DFT results

Task: estimate the r²SCAN+rVV10 result for Ba4IrO6 (R-3c, No. 167).
Answer: max. atomic spin moment ms 0.511 μB

Task: estimate the vdW-DF2 result for LiFeW2O8 (C2/c, No. 15) (remark: not the ground state).
Answer: max. atomic spin moment ms 3.938 μB
In the lab, it shows an ordered moment of 4.2 μB (for Fe, give or take 0.1, the amplitude of a nearly circular cycloid, at 5 K, by neutron diffraction, on a powder).

Q: What does PBEsol give for a neutral interstitial He atom (He_i) in Cr2AgS4 (I4_1/amd, No. 141) (28 atoms per supercell) (remark: doubtful: the cell's symmetry or starting geometry may have kept it from a lower structure)?
A: The max. atomic spin moment ms is 2.680 μB.

Task: estimate the HISS result for a (001)-oriented surface of CoCr2Se4 (C2/m, No. 12) (16.3-Å-thick slab).
Answer: max. atomic spin moment ms 3.371 μB

Q: What does r2SCAN give for Na2PbMnCl6 (R3, No. 146)?
A: The max. atomic spin moment ms is 4.569 μB.

Q: What does LAK give for orthorhombic copper germanate (remark: not the ground state)?
A: The max. atomic spin moment ms is 0.713 μB.

Task: estimate the r2SCAN result for a neutral vacancy on the Cd sublattice (VCd) in Rb2MgCdF6 (P4/mmm, No. 123) (40 atoms per supercell).
Answer: max. atomic spin moment ms 0.240 μB

Task: estimate the r2SCAN result for a neutral vacancy on the Ru sublattice (VRu) in Ba2RuH6 (Fm-3m, No. 225) (36 atoms per supercell) (remark: doubtful: the result may have an error that comes from the set-up or the analysis).
Answer: max. atomic spin moment ms 0.380 μB

Task: estimate the HISS result for La4CoNi3O10 (P-1, No. 2).
Answer: max. atomic spin moment ms 1.739 μB

Task: estimate the LDA+SOC result for a (111)-oriented surface of Co3Ni (Pm-3m, No. 221) (6.0-Å-thick slab).
Answer: max. atomic spin moment ms 1.636 μB and maximum absolute m_orb over all atomic sites 0.075 μB

Task: estimate the mTASK result for a neutral Cs vacancy (next to 2 Br and 4 Cl) in Cs4Cl3Br (Pm-3m) (32-atom cell).
Answer: max. atomic spin moment ms 0.124 μB

Q: What does PBEsol give for a (11-20)-oriented surface of BaVF6 (R-3, No. 148) (3.7-Å-thick slab)?
A: The max. atomic spin moment ms is 0.935 μB.

Task: estimate the HSE06 result for a (100)-oriented surface of trirutile WV2O6 (9.3-Å-thick slab) (remark: doubtful: the run may have ended in a false, metastable or unconverged electronic or spin state).
Answer: max. atomic spin moment ms 1.591 μB

Q: What does vdW-DF-C09 give for rhombohedral chromium(III) chloride?
A: The max. atomic spin moment ms is 2.793 μB.
As measured, it has an ordered moment of 2.86 μB (for Cr, at 5.5 K, by neutron diffraction, on a single crystal).

Q: What does r2SCAN give for IrMnO4 (I41md)?
A: The max. atomic spin moment ms is 2.559 μB.

Q: What does LDA give for Na2MnP2O7 (sodium manganese pyrophosphate) (P-1, No. 2)?
A: The max. atomic spin moment ms is 4.820 μB.

Task: estimate the LDA+U result for a (100)-oriented surface of CuTa2O6 (copper(II) tantalate) (P-1, No. 2) (10.9-Å-thick slab) (remark: not the ground state).
Answer: max. atomic spin moment ms 0.668 μB

Task: estimate the r2SCAN result for a (100) slab of AgNiO2 (silver nickelate) (thickness ≈ 10 Å, indices referred to the ordered cell, S substituted for the outermost O).
Answer: max. atomic spin moment ms 0.837 μB

Q: What does HSE06 give for CaNi2RuO6 (R3, No. 146) (remark: doubtful)?
A: The max. atomic spin moment ms is 2.093 μB.

Q: What does HISS give for Sr3Fe2GaO9 (P-3m1, No. 164)?
A: The max. atomic spin moment ms is 3.463 μB.

Q: What does HISS give for CuMn5S8 (I-4m2, No. 119)?
A: The max. atomic spin moment ms is 4.097 μB.

Task: estimate the HISS result for the (100) surface of UPS (P4/nmm) (3.7 Å film).
Answer: max. atomic spin moment ms 2.328 μB

Q: What does PBEsol+SOC give for vanadium on the Sn site in 2H-tin disulfide (1 in every 9 substituted)?
A: The max. atomic spin moment ms is 1.004 μB and the maximum absolute m_orb over all atomic sites is 0.072 μB.

Q: What does PBEsol give for Sr2CeIrO6 (P2_1/c, No. 14) (remark: doubtful: differences from other cells or methods may come from unequal k-meshes, smearings or other settings)?
A: The max. atomic spin moment ms is 0.322 μB.

Q: What does r2SCAN give for Fe2HfF8 (I-42m, No. 121)?
A: The max. atomic spin moment ms is 3.562 μB.

Task: estimate the HSE06 result for a (110)-oriented surface of Ti3In (Fm-3m, No. 225) (6.9-Å-thick slab) (remark: doubtful: the cell's symmetry or starting geometry may have kept it from a lower structure).
Answer: max. atomic spin moment ms 1.695 μB

Task: estimate the HSE03 result for MoVSe4 (Pmma).
Answer: max. atomic spin moment ms 1.355 μB

Task: estimate the r2SCAN result for MnAlF5 (Cmcm, No. 63).
Answer: max. atomic spin moment ms 4.368 μB
As measured, MnAlF5 (phase not stated) has an ordered moment of 4.05 μB (for Mn, 1.2 K).

Task: estimate the HISS result for a (100)-oriented surface of perovskite gadolinium nickelate (Pnma, No. 62) (5.5-Å-thick slab).
Answer: max. atomic spin moment ms 6.921 μB

Task: estimate the BEEF-vdW result for a (11-20)-oriented surface of RuAgCu2 (P3m1, No. 156) (8.0-Å-thick slab) (remark: doubtful).
Answer: max. atomic spin moment ms 0.602 μB

Task: estimate the HSE06 result for a (010)-oriented surface of V2Ti2O7 (P-1, No. 2) (10.0-Å-thick slab).
Answer: max. atomic spin moment ms 1.605 μB

Q: What does r²SCAN+rVV10 give for Mg2FeTaO6 (R3) (remark: not the ground state)?
A: The max. atomic spin moment ms is 3.995 μB.